Calculated properties

Within DFT-PBE, chalcopyrite CuInSe2 (space group I-42d) is found to have a volume of 25.4 Å³/atom. As measured, CuInSe2 (I-42d) has a volume of 24.24 Å³/atom (diffraction). A neutral Ga monovacancy (V_Ga) (site 1 of 2) in monoclinic CaGa₄O₇ (space group No. 15) (vs. pure elements, 24 atoms/cell) was studied in DFT-PBE (remark: doubtful), where its formation energy equals 9.41 eV. Within DFT-PBEsol, a slab cut parallel to the (001) plane of FeCo₃ (approx. thickness: 8 Å, orientation: {111} (parent cubic basis), substitution: Al for outermost Fe) is found to have a magnetic moment of 1.00 μB/atom. cubic Cs₂SnI₆ (space group No. 225) was studied in PBEsol+D3(BJ) (remark: doubtful), where its elastic constant C44 equals 16.02 GPa. Within GLLB-SC, triclinic Mg₃ZnGe₂Si₂N₈ (space group No. 1) is found to have an electron effective mass of 0.30 m_e. A 2D sheet of monoclinic BiSbSeTe₂ (space group No. 12) (1-layer-thick film) was studied in PBE+D3, where its ionization potential equals 5.12 eV. orthorhombic HfTiNi₂Sn₂ (space group No. 31) was studied in WC (remark: doubtful: it includes the strain energy of another functional's geometry), where its formation energy equals -0.57 eV/atom. Within PBE+D3, a sheet of Ga2SeS (remark: doubtful) is found to have an ionization potential of 5.55 eV.